Computed values

Q: What does r2SCAN meta-GGA give for Ge₂Bi₂Te₅ (space group No. 1) (P1 order with 44% unlike pairs)?
A: The formation enthalpy is -0.11 eV/atom.
In experiments on Ge2Bi2Te5 (P-3m1), the formation enthalpy is -210 kJ/mol (powder, 298 K, EMF of concentration cells).

Task: estimate the DFT (PBEsol) result for Pb₃BeS₂Se₂ (space group No. 160).
Answer: computed energy gap 0.00 eV

Q: What does r2SCAN meta-GGA give for KNaMnH₆ (space group No. 119)?
A: The net magnetic moment μ is 0.33 μ_B/atom.

Task: estimate the HSE06 hybrid DFT result for CdY2Cu2 (space group P4/mbm) (remark: doubtful: it includes the strain energy of another functional's geometry).
Answer: formation enthalpy -0.32 eV/atom

Task: estimate the DFT (PBEsol) result for Ta₂CoNiSi₂ (space group No. 166).
Answer: density of electronic states g(E) within roughly 0.2 eV on either side of the Fermi level 0.871 states/eV per atom, VRH shear modulus G 67.32 GPa, E_VRH 180.6 GPa, C11 272.7 GPa, C12 140.2 GPa and C13 150.5 GPa

Task: estimate the WC result for rock-salt RbF (space group Fm-3m) (remark: doubtful).
Answer: directionally averaged hole effective mass (harmonic mean) 2.745 m_e

Q: What does r2SCAN meta-GGA give for BaLa2PdO5 (space group P4/mbm)?
A: The median energy of optical excitations is 7.403 eV.

Q: What does DFT (PBEsol) give for GdSn (space group Pm-3m) (on the lattice of LaSn)?
A: The mean magnitude of the group velocity on the Fermi surface is 2.867 10⁵ m/s, the near-EF spin polarization is -12.11 % and the maximum spin magnetic moment on a single atom is 7.066 Bohr magnetons.

Task: estimate the MACE-MPA-0 (machine-learned potential) result for Mg₄IrAuIn₂ (space group No. 187).
Answer: V/N 20.5 Å^3/atom

Q: What does rev-vdW-DF2 give for NbWMo₂Se₈ (space group No. 44)?
A: The computed energy gap is 0.00 eV.

Q: What does DFT (PBEsol) give for beta-bismuth trioxide (+0.5% biaxial strain in the (001) plane) (remark: doubtful)?
A: The directionally averaged hole effective mass (harmonic mean) is 2.482 m_e.

Q: What does rVV10 give for germyl chloride (space group No. 36)?
A: The computed energy gap is 4.20 eV.

Task: estimate the r2SCAN meta-GGA result for Nb₃MoRu₂ (space group No. 123) (-2% biaxial strain in the (001) plane).
Answer: lattice parameter along the a axis 3.124 Å, c-axis length 9.681 Å, mass density 10.14 g/cm3, average nearest-neighbor distance ⟨dNN⟩ 2.719 Å, shortest Mo–X distance (X in the first shell) 2.717 Å and maximum first-shell Mo–neighbour separation r_max 2.717 Å

Q: What does r2SCAN meta-GGA give for platinum monosilicide (space group No. 194) (on the lattice of PtGe)?
A: The C13 is 65.16 GPa, the C33 is 347.3 GPa, the C44 is 44.33 GPa, the Hill-averaged Poisson ratio is 0.321, the longitudinal acoustic velocity (polycrystalline average) is 4.325 km/s and the S-wave velocity of the polycrystalline material is 2.218 km/s.

Q: What does r2SCAN meta-GGA give for Ti8ZnC4 (space group I4/m)?
A: The V/N is 13.4 Å^3/atom.

Q: What does DFT (PBEsol) give for CaRuC (space group No. 129) (at 6 GPa)?
A: The density of electronic states g(E) within roughly 0.2 eV on either side of the Fermi level is 0.523 states/eV per atom.